Simulation summary

crystal & symmetry & theory & remark & volume [Å³/atom] & experiment \\
\hline
ordered Mg$_{0.8}$Zn$_{0.2}$O & Immm & SevenNet-l3i5 (machine-learned potential) & - & 10 & - \\
ordered Hg$_{0.5}$Zn$_{0.5}$F$_{2}$ & Cmmm & PBEsol+D3(BJ) & - & 14 & - \\
NiO & Fm-3m & PET-OMat-S (machine-learned potential) & not the ground state & 9 & volume = 9.11 Å³/atom (diffraction) \\
MoMn & Cmmm & PET-OMat-S (machine-learned potential) & - & 14 & - \\